First-principles data

Crystal & Symmetry & Case & Theory & Calculated VBM–CBM gap [eV] & lab value \\
\hline
Al3 Br2 Hg3 I1 S3 & No. 157 & - & HSE03 & 1.19 & - \\
As4S3O & P1 & +1.5% biaxial strain in the (001) plane & rVV10 & 0.00 & - \\
ordered PbSe$_{0.5}$Te$_{0.5}$ & No. 59 & - & HSE & 0.40 & PbSe0.5Te0.5 (alloy, Fm-3m): band gap = 0.3 eV (300 K, optical gap) \\
ordered Cd$_{0.5}$Zn$_{0.5}$Se & No. 122 & - & SCAN+rVV10 & 1.27 & Cd0.5Zn0.5Se (alloy, F-43m): band gap = 2.1 eV (experimental value quoted from Adachi's 2009 compilation) \\
Al2 Cr3 Mn1 & No. 99 & - & HSE & 0.00 & - \\
Se3 Y2 & No. 15 & - & GW (G₀W₀@r²SCAN) & 2.48 & - \\
BiAg2GaS4 & I-4 & - & r²SCAN+D3(BJ)-ATM & 1.76 & - \\
Cd1 Se3 Zn2 & No. 156 & - & HSE & 1.85 & - \\
Au1 Si2 Ti1 & No. 123 & - & PBEsol+DMFT & 0.00 & - \\
Ge1 K2 Mg1 S3 Se1 & No. 8 & - & r²SCAN & 3.03 & - \\
Ba1 Ir1 O6 Rh1 & No. 149 & -1% uniaxial strain along [0001] & rev-vdW-DF2 & 0.00 & - \\
Ag1 Ba2 Ca6 Zn3 & No. 107 & - & HSE & 0.00 & - \\